DFT results

titanium dichloride (TiCl₂) (space group R3̄m, No. 166), non-spin-polarized by HSE06+D3 -> cell volume per atom 18.0 A^3/atom
orthorhombic perovskite SZO (space group Pnma, No. 62) by DFT (r2SCAN) -> cell volume per atom 13.9 A^3/atom; vs expt.: volume = 13.79 Å³/atom (diffraction)
Y2CuO2I3 (space group Pm) by r2SCAN+rVV10 -> cell volume per atom 25.0 A^3/atom
Ag₂ZnBr₄ (space group I4̄, No. 82) by DFT (r2SCAN) -> cell volume per atom 29.5 A^3/atom
NaHf₂RuAu₂ (space group P4/mmm, No. 123) by DFT (r2SCAN) -> cell volume per atom 19.2 A^3/atom
CaCo₂Si₂ (space group I4/mmm, No. 139) by DFT (PBE) -> cell volume per atom 15.0 A^3/atom
MgPt₂TiO₄ (space group C2/m, No. 12) by DFT (r2SCAN) -> cell volume per atom 11.5 A^3/atom
zinc hydroxide (Zn(OH)₂) (space group Cmc2₁, No. 36) by r2SCAN+rVV10 -> cell volume per atom 8.1 A^3/atom; vs expt.: Zn(OH)2 (P212121): volume = 10.65 Å³/atom (50 K, diffraction)